NbMo2 (Cmmm) by r2SCAN -> ρ 9.656 g/cm3, avg. NN distance r_NN 2.746 Å, a 4.527 Å, unit-cell parameter b 13.55 Å, length of lattice vector c 3.194 Å, average distance from the Nb site to its 8 nearest neighbors 2.776 Å
KAlO2 (Pna21) by HSE06 -> computed direct band gap 5.596 eV
TiTa2C3 (Immm) by SevenNet-0 (machine-learned potential) (remark: without LO-TO splitting) -> top zone-centre optical mode 569 1/cm
In2Se5S (P1), +2% uniaxial strain along [001] by PET-OMAD-S+D3(BJ) (machine-learned potential) -> mean atomic volume 25.2 Å³ per atom
hexagonal Fe3Sn, -1.2% biaxial strain in the (0001) plane by r2SCAN -> lattice strain Δd/d_0 of the (0001) planes 0.667 %
Hf2Ge (I4/mcm), -2% biaxial strain in the (001) plane by HISS -> computed E_g 0.00 eV; vs lab value: unstrained Hf2Ge (I4/mcm): band gap 0 eV (metallic, no gap)
Na3LaAc2Te6 (C2/m) by r²SCAN+D3(BJ) -> one-third of the trace of the high-frequency dielectric tensor 6.095, direction-averaged n(0) 2.469
Al6As5Sb (C222), at 3 GPa by HSE06 -> computed E_g 1.81 eV
CsK3Au2Bi2 (Pm) by r2SCAN -> heat of formation -0.52 eV atom⁻¹
BiSb3Se4Te2 (Cm) by rVV10 -> mean atomic volume 30.6 Å³ per atom
Zn2HfO4 (Pbam) by DSH -> computed E_g 5.54 eV
MgY2F8 (C2/m), -1.5% uniaxial strain along [010] by r2SCAN -> maximum distance from Mg to its first-shell neighbors 1.996 Å, average transverse strain 0.339 %
Al2AsSb (R3m), +1% uniaxial strain along [11-20] by r2SCAN -> mean atomic volume 26.3 Å³ per atom
AlSnS2 (I4/mcm) by MACE-MPA-0 (machine-learned potential) -> bulk modulus K 34 GPa
Ta2NbPt3Al6 (Cmmm) by PBEsol+DMFT -> maximum PM-phase persistent d-shell moment 0.128 Bohr magnetons, maximum equal-time d-shell moment 1.701 Bohr magnetons, quasiparticle mass enhancement factor m*/m_b 1.026
Cd2Mn2SeTe3 (P3m1) by r²SCAN+rVV10 (remark: not the ground state) -> mean atomic volume 31.4 Å³ per atom